Computed values

Q: What does r²SCAN give for RuSrO₃ (#140)?
A: The lattice parameter a is 5.523 Å, the c-axis length is 7.992 Å, the ρ_calc is 6.449 g/cm3 and the avg. NN distance rNN is 2.102 Å.
In the lab, RuSrO3 (orthorhombic, Pnma) shows a density of 6.484 g/cm³.

Q: What does PBE give for zincblende CuCl (+4.5% uniaxial strain along [110])?
A: The ρ_calc is 4.082 g/cm3, the avg. NN distance rNN is 2.353 Å, the minimum first-shell distance around Cl is 2.353 Å, the first-shell Cl bond distance (max.) is 2.366 Å and the mean lateral strain ε_lat is -1.749 %.
Experimentally, unstrained CuCl (nantokite, F-43m) has a density of 4.14 g/cm³ (measured specific gravity).

Q: What does PET-OMat-S+D3(BJ) (machine-learned potential) give for MoWS₃Se (#156) (-3% uniaxial strain along [0001])?
A: The energy relative to the unstrained structure is 3.382 meV per atom and the axial stress under uniaxial loading (tensile positive) is -2.124 GPa.

Q: What does HSE06@PBE give for La3AgGeS7 (P63) (+1% biaxial strain in the (0001) plane)?
A: The calculated band gap is 3.40 eV.
As measured, unstrained La3AgGeS7 (hexagonal, P63) has a band gap of 2.5 eV.

Task: estimate the PBE result for HgGa (#198) (+2% uniaxial strain along [001], other dimensions held).
Answer: density of electronic states g(E) within roughly 0.2 eV on either side of the Fermi level 0.453 states/eV per atom and axial stress under uniaxial loading (tensile positive) 0.491 GPa

Q: What does PBE give for Pt₂Li (#227) (remark: without LO-TO splitting)?
A: The highest Γ-point phonon frequency is 264 cm⁻¹.

Task: estimate the SevenNet-0 (machine-learned potential) result for HfSiO₄ (#5).
Answer: mean atomic volume 23.4 Å³ per atom
In the lab, HfSiO4 (I41/amd) shows a volume of 10.73 Å³/atom (diffraction).

Q: What does PBE0@PBE give for SnGeSiN₄ (#6) (+4.5% biaxial strain in the (100) plane)?
A: The calculated lowest direct bandgap is 3.185 eV.

Q: What does PET-MAD-S 1.6 (machine-learned potential) give for InCuAg₂ (#156)?
A: The mean atomic volume is 17.7 Å³ per atom.

Task: estimate the PBE result for Sn₂RbCsCl₆ (#123).
Answer: formation enthalpy -1.45 eV per atom

Task: estimate the PBEsol result for Ga₂O₃ (#60).
Answer: ρ_calc 6.591 g/cm3, avg. NN distance rNN 1.942 Å, lattice parameter a 7.356 Å, unit-cell parameter b 5.013 Å, c-axis length 5.122 Å and average nearest-neighbor distance at the 6-coordinate Ga site 2.011 Å
Experimentally, Ga2O3 (α (corundum type), R-3c) has a density of 6.4762 g/cm³ (297 K, X-ray density).

Task: estimate the revPBE+D3(BJ) result for Ba₂Sb (#139).
Answer: density of electronic states g(E) within roughly 0.2 eV on either side of the Fermi level 0.648 states/eV per atom